Simulation summary

Q: What does PBE+D3 give for the (100) surface of wurtzite-derived MgGeN2 (11.0 Å film)?
A: The IP is 4.8 eV.

Task: estimate the rev-vdW-DF2 result for monoclinic Sn2SSe (space group No. 11).
Answer: cell parameter a 4.414 Å, b-axis lattice constant 4.114 Å, lattice parameter c 11.48 Å, density ρ 5.550 g cm⁻³, average nearest-neighbor distance ⟨dNN⟩ 2.698 Å and lattice parameter β (conventional cell) 90.07 °

Task: estimate the DFT (PBEsol) result for orthorhombic AgGaSeS (space group No. 24).
Answer: ω_max(Γ) of the simulation cell 343.9 1/cm and formation energy referenced to the I-42d phases of AgGaS2 and AgGaSe2 4.037 meV atom⁻¹

Q: What does DFT (PBEsol) give for the (110) surface of delta′-Ti2N (7.3 Å film)?
A: The surface formation energy is 3.0 J/m².

Task: estimate the DFT (PBEsol) result for N substituting for O (next to 1 Mg and 3 Zn) in MgZnO2 (space group P3m1) (5.56% N).
Answer: total spin moment per cell 1 μ_B and maximum local spin moment 0.464 μ_B

Q: What does SCAN give for Ni replacing Cu (Ni_Cu) in tetragonal Cu2TlTe2 (space group No. 139) (1 in 10)?
A: The DOS within ~0.4 eV of EF is 0.337 states/eV per atom.

Task: estimate the DFT (PBEsol) result for the (100) surface of tetragonal LaNi2Ge2 (space group No. 139) (4.2 Å film).
Answer: average nearest-neighbor distance ⟨dNN⟩ 2.407 Å, slab thickness d between the centres of the outermost atoms 2.582 Å and minimum interatomic distance 2.344 Å

Q: What does PBE0@PBE give for the (010) surface of GeSi5 (space group Imm2) (11.6 Å film, hydrogen-capped)?
A: The calculated Eg is 2.2 eV.

Task: estimate the HSE06@PBE result for the (001) surface of tetragonal GeSiO4 (space group No. 113) (16.7 Å film).
Answer: electron affinity (EA) 5.0 eV

In the lab, MgV2O6 (C2/m) shows a volume of 11.28 Å³/atom (diffraction).
Q: What does DFT (PBEsol) give for monoclinic MgV2O6 (space group No. 12)?
A: The cell volume per atom is 13 Å^3/atom.

Task: estimate the PET-MAD-S 1.6 (machine-learned potential) result for the (11-20) surface of hexagonal NbW2CN2 (space group No. 187) (8.7 Å film).
Answer: surface formation energy 3.1 J/m²

Task: estimate the PET-OMat-S (machine-learned potential) result for cubic Si4GeC3 (space group No. 215).
Answer: bulk modulus B 155 GPa

Q: What does MACE-MPA-0 (machine-learned potential) give for In3GaSb4 (space group Amm2)?
A: The cell volume per atom is 34 Å^3/atom.

Task: estimate the rev-vdW-DF2 result for monoclinic ZrSnS4 (space group No. 10).
Answer: cell volume per atom 23 Å^3/atom

Experimentally, Al3GaO6 (alloy, R-3c) has a band gap of 7.88 eV (film, XPS energy-loss onset).
Task: estimate the HSE06@PBE result for a neutral O monovacancy (V_O) in rhombohedral Al3GaO6 (space group No. 148) (40-atom cell).
Answer: calculated largest gap near EF 4.854 eV and calculated energy gap between occupied and unoccupied states 4.854 eV

Task: estimate the r2SCAN meta-GGA result for Mg replacing Ga (Mg_Ga) in orthorhombic In5Ga2AlSb8 (space group No. 38) (1 in 4).
Answer: cell parameter a 4.519 Å, b-axis lattice constant 18.18 Å, lattice parameter c 12.88 Å, average nearest-neighbor distance at the 4-coordinate dopant site 2.789 Å and per-atom volume change ΔV/V0 0.814 %

Task: estimate the SevenNet-0+D3(BJ) (machine-learned potential) result for Si substituting for In in InGaAl2O6 (space group R3) (1 in 4).
Answer: ΔE_sub -1.9 eV

Q: What does vdW-DF-C09 give for the (11-20) surface of SnGeSeTe (space group R3m) (19.1 Å film)?
A: The IP is 4.7 eV.

Q: What does rSCAN give for C replacing N (C_N) in orthorhombic Hf3AlN (space group No. 63) (1 in 6) (remark: doubtful: it includes the strain energy of another functional's geometry)?
A: The ΔE_sub is 1.8 eV.

Q: What does PET-OMat-S (machine-learned potential) give for hexagonal WMo3N4 (space group No. 187) (remark: without LO-TO splitting)?
A: The highest optical phonon frequency at Γ is 611 1/cm.

Q: What does DFT (PBEsol) give for the (110) surface of Mg3Zn2O5 (space group I4/mmm) (4.2 Å film)?
A: The surface formation energy is 0.9 J/m².

Q: What does DFT (PBEsol) give for cubic Mg2CuAuF6 (space group No. 225)?
A: The formation energy per atom is -2.1 eV per atom.

Q: What does DFT (PBE) give for the (001) surface of Ge (8.6 Å film, hydrogen-capped)?
A: The centre-to-centre vertical distance between the film's highest and lowest atoms other than hydrogen is 7.080 Å and the minimum interatomic distance excluding H atoms is 2.471 Å.

Task: estimate the DFT (PBE) result for CdZnSe2 (space group R3m).
Answer: formation energy per atom -0.6 eV per atom

Q: What does optB88-vdW give for a neutral Ta monovacancy (V_Ta) in rhombohedral TaMo3 (space group No. 166) (32-atom cell)?
A: The DOS within ~0.4 eV of EF is 0.659 states/eV per atom.

Task: estimate the mBJ result for a neutral Cd-on-Te antisite (Cd_Te) in wurtzite CdTe (space group No. 186) (36-atom cell).
Answer: total spin moment per cell 2 μ_B and maximum local spin moment 0.136 μ_B

Q: What does DFT (PBE) give for monoclinic In3Al2AsSb4 (space group No. 8)?
A: The cell parameter a is 14.96 Å, the b-axis lattice constant is 4.506 Å, the lattice parameter c is 11.04 Å, the density ρ is 4.938 g cm⁻³, the average nearest-neighbor distance ⟨dNN⟩ is 2.688 Å and the lattice parameter β (conventional cell) is 119.8 °.

As measured, In (phase not stated) has a work function of 4.12 eV (polycrystal or average over low-index faces).
Task: estimate the DFT (PBE) result for the (110) surface of bcc In (10.8 Å film).
Answer: vacuum work function 3.7 eV

Task: estimate the DFT-LDA result for a neutral Hf monovacancy (V_Hf) in hexagonal HfTiN2 (space group No. 187) (36-atom cell).
Answer: DOS within ~0.4 eV of EF 0.293 states/eV per atom

Task: estimate the DFT (PBE) result for a neutral P monovacancy (V_P) in trigonal BaCd2P2 (space group No. 164) (30-atom cell) (remark: doubtful).
Answer: total spin moment per cell 0.334 μ_B and maximum local spin moment 0.019 μ_B

Task: estimate the DFT (PBE) result for the (010) surface of monoclinic Zr3Ti2C5 (space group No. 12) (4.6 Å film).
Answer: surface formation energy 1.6 J/m²

Task: estimate the DFT-LDA result for a neutral Si monovacancy (V_Si) (next to 1 Co and 3 Ni) in trigonal Co2NiSi6 (space group No. 164) (36-atom cell).
Answer: mean radial displacement of the defect's first coordination shell (positive outward) -0.016 Å and largest atomic shift in the host crystal 0.052 Å